ScVO4 (Cmcm) | DFT (r2SCAN) (remark: without LO-TO splitting) | highest phonon wavenumber at q = 0 (without LO–TO splitting) 954 cm^-1; vs lab value: ScVO4 (I41/a): highest zone-centre phonon = 826.1 cm⁻¹ (powder, Raman)
LiBaBi (P4/nmm) | AM05 (remark: doubtful: it includes the strain energy of another functional's geometry) | formation energy per atom -0.84 eV atom⁻¹
Sc2CoGa (P4/mmm, no. 123) | DFT (PBEsol) | magnetic moment per atom 0.13 μ_B/atom
YScSn (P4/nmm, no. 129) | DFT (r2SCAN) | resistivity ρ at 300 K 57.7 μΩ-cm
Hf2CrRh (P4/mmm, no. 123) | DFT (r2SCAN) (remark: without LO-TO splitting) | highest phonon wavenumber at q = 0 (without LO–TO splitting) 240 cm^-1
2H-cuprous aluminate (P6_3/mmc, no. 194), ε_[1-100] = -1.5%, uniaxial | DFT (PBEsol) (remark: without LO-TO splitting) | highest phonon wavenumber at q = 0 (without LO–TO splitting) 845 cm^-1; vs lab value: unstrained CuAlO2 (rhombohedral delafossite, R-3m): highest zone-centre phonon = 767.2 cm⁻¹ (Raman spectroscopy)
BaMg2Cu2 (I4/mmm) | PET-OMat-S (machine-learned potential) | lowest optical-branch frequency at the BZ center (negative for an imaginary mode) 90.66 cm^-1
YMnPb (P6_3/mmc, no. 194), in the ScMnPb lattice | DFT (PBEsol) | DOS near E_F (about ±0.2 eV) 0.715 states/eV per atom | near-E_F spin polarization -48.76 % | maximum local spin moment 3.049 Bohr magnetons
GaAl2N3 (P63mc), +0.5% biaxial strain in the (0001) plane | DFT (r2SCAN) | lattice constant a 3.147 Å | length of lattice vector c 15.13 Å | crystal density 4.239 g/cm^3 | mean nearest-neighbour distance 1.903 Å | shortest Al–X distance (X in the first shell) 1.895 Å | first-shell Al bond distance (max.) 1.907 Å
NaLi2S9 (Imm2) | r²SCAN+D3(BJ)-ATM | average volume per atom 20.4 Å³/atom
MgZn3Hg2S5Se (Cm, no. 8) | hybrid DFT (HSE06) | average volume per atom 22.8 Å³/atom
SnPbSi2O8 (P2/m, no. 10) | RS-DDH | calculated energy band gap 2.85 eV
CsHO (Cmc2_1, no. 36) | DFT (r2SCAN) | mean high-frequency relative permittivity 2.771 | directionally averaged long-wavelength refractive index 1.665
Nb3Mn2Ag (P4/mmm, no. 123) | DFT (r2SCAN) | calculated energy band gap 0.00 eV
Cs3Rb5S4 (Pm, no. 6) | DFT (LDA) (remark: doubtful: it includes the strain energy of another functional's geometry) | formation energy per atom -1.11 eV atom⁻¹
Nb2Pd (I4/mcm, no. 140), -1.6% biaxial strain parallel to (001) | DFT (r2SCAN) | lattice constant a 6.271 Å | length of lattice vector c 5.215 Å | crystal density 9.465 g/cm^3 | mean nearest-neighbour distance 2.633 Å | shortest Pd–X distance (X in the first shell) 2.608 Å | first-shell Pd bond distance (max.) 2.723 Å
ScHf4Cu (P4/mmm, no. 123) | r²SCAN+SOC | average volume per atom 21.0 Å³/atom
CdHgS2 (R3m, no. 160) | DFT (r2SCAN) | average volume per atom 25.7 Å³/atom
RuIn3 (P4_2/mnm, no. 136), ε_[110] = +2.4%, uniaxial | DFT (r2SCAN) (remark: without LO-TO splitting) | highest phonon wavenumber at q = 0 (without LO–TO splitting) 244 cm^-1
Ni2AuIn (P4/mmm, no. 123) | PET-OMat-S (machine-learned potential) | C44 79.47 GPa | ν (Hill average) 0.329 | longitudinal wave velocity of the polycrystalline aggregate 4.235 km s⁻¹ | polycrystalline shear wave velocity 2.140 km s⁻¹ | Debye temperature from elastic constants 291.0 K
TiTa2Ir (P42/mmc) | DFT (PBEsol) | average volume per atom 16.2 Å³/atom
Mg2Cd3Se2Te3 (Imm2, no. 44), pressurized to 2 GPa | DFT (LDA) | calculated direct band gap 0.925 eV
ZnCu (P-6m2, no. 187) | HSE03 | DOS near E_F (about ±0.2 eV) 0.264 states/eV per atom | average Fermi velocity 11.93 10⁵ m/s
MnSn (P213) | HISS | calculated energy band gap 0.00 eV